Formula & Symmetry & experiment & Theory & Computed band gap E$_{g}$ [eV] \\
\hline
NaBeAsO$_{4}$ & Cc, monoclinic & - & DD-r2SCANH with spin-orbit coupling & 8.61 \\
Y$_{2}$Rh$_{2}$In & P4/mbm, tetragonal & - & PBE & 0.00 \\
Na$_{2}$CdSe$_{2}$ & P3m1, trigonal & - & r2SCAN & 1.10 \\
LiVN2 & R3m & - & r2SCAN & 0.00 \\
Sr$_{4}$ZnRe$_{2}$O$_{12}$ & R$\bar{3}$m, rhombohedral & - & HSE06 & 3.28 \\
BaSrBi2O6 & R3 & - & r2SCAN & 0.58 \\
LiSbO$_{3}$ & R3c, rhombohedral & - & PBE & 1.86 \\
Al$_{3}$PSe$_{3}$ & Pc, monoclinic & - & DD-RSH-CAM with spin-orbit coupling & 2.63 \\
WSbO$_{5}$F & Ima2, orthorhombic & - & r2SCAN & 3.07 \\
4H-SnS$_{2}$ & - & band gap = 2.22 eV (4-layer polytype, optical absorption) & HSE06 & 1.95 \\
Li$_{3}$Lu$_{3}$Te$_{2}$O$_{12}$ & P1, triclinic & - & HSE06 & 5.33 \\
PBr$_{3}$Cl$_{14}$ & R3, rhombohedral & - & r2SCAN+D3 & 2.43 \\